First-principles data

formula, symmetry, system, method, remark, volume [A^3/atom], lab value
aluminum, -, R-3m before relaxation, GGA-PBE, -, 16.5, volume = 16.60 Å³/atom (diffraction)
N7NbTi6, No. 166, P = 6 GPa, GGA-PBE, -, 9.6, -
Al3C5Hf3, No. 194, -, r²SCAN, -, 11.8, -
Ge2PbV, No. 123, -, PET-OMat-S (machine-learned potential), -, 24.5, -
CN2Nb4Si, No. 12, +4.5% biaxial strain parallel to (001), DFT-LDA, -, 13.6, -
Ba2O6PbZr, No. 123, -, WC, -, 15.3, -
NbO8W3, No. 65, +4.5% uniaxial deformation along [001], PET-OMAD-S (machine-learned potential), "doubtful: the cells may differ in a second way, such as a distortion that only some of them made, so their differences needn't come from the stated change", 11.4, -
perovskite lutetium chromite, -, +2% biaxial strain parallel to (001), GGA-PBEsol, not the ground state, 10.7, -
iron, No. 225, -, GGA-PBEsol, doubtful, 9.8, "Fe (Im-3m): volume = 11.77 Å³/atom (300 K, diffraction)"
wurtzite zinc selenide, No. 186, -, r²SCAN, -, 22.8, volume = 22.39 Å³/atom (diffraction)
8H-zinc sulfide, No. 186, -, SevenNet-0 (machine-learned potential), -, 20.3, "volume = 19.71 Å³/atom (8-layer polytype, diffraction)"
Se, Pmma, +1.5% biaxial strain in the (001) plane, r2SCAN+D3(BJ), -, 24.0, "unstrained Se (P21/c): volume = 28.47 Å³/atom (173 K, diffraction)"